Calculated properties

| crystal | symmetry | case | method | result | experimental value |
|---|---|---|---|---|---|
| WNb | Pm-3m, No. 221 | - | DFT (r2SCAN) | density of states N(E) averaged over approximately E_F ± 0.2 eV 0.608 states/eV per atom; intraband plasma frequency ω_p (isotropic average) 8.253 eV; mean ρ_0 × λ over crystal directions 6.801 10⁻¹⁶ Ω m² | - |
| KNa2CuO2 | I4mm, No. 107 | - | DFT-PBEsol | volume 16.8 Å3/atom | - |
| B2 ScAg | - | under an applied pressure of 10 GPa | DFT-PBEsol | electron-phonon coupling strength λ 0.385; electron mean free path at 300 K 4.918 nm | - |
| ZrO2 | P42/nmc, No. 137 | - | PET-MAD-S 1.6 (machine-learned potential) | volume 11.3 Å3/atom | volume = 11.16 Å³/atom (diffraction) |
| TiVB2 | P4/mmm, No. 123 | at the lattice parameters of TiVC2 | DFT (r2SCAN) | phonon contribution to the basal-plane electrical resistivity at 300 K 4.901 μΩ·cm; phonon-limited electrical resistivity ρ_c at 300 K 4.973 μΩ·cm; electron-phonon coupling strength λ 0.281; electron mean free path at 300 K 17.54 nm | - |
| ZrTiC2 | P4/mmm, No. 123 | - | DFT (LDA) | density of states N(E) averaged over approximately E_F ± 0.4 eV 0.165 states/eV per atom; mixing energy relative to ZrC and TiC in the Fm-3m structure 104.9 meV per atom | - |
| anti-CdCl2-type Cs2O | - | under an applied pressure of 1.5 GPa | DFT-PBEsol | single-crystal elastic constant C13 15.49 GPa; single-crystal elastic constant C33 25.98 GPa; single-crystal elastic constant C44 7.13 GPa; polycrystalline Poisson's ratio ν (Hill average) 0.332; longitudinal wave velocity of the polycrystalline aggregate 2.437 km/s; aggregate shear-wave velocity V_S 1.222 km/s | - |
| B1 ScS | - | - | TPSS | volume 17.7 Å3/atom | volume = 17.23 Å³/atom (diffraction) |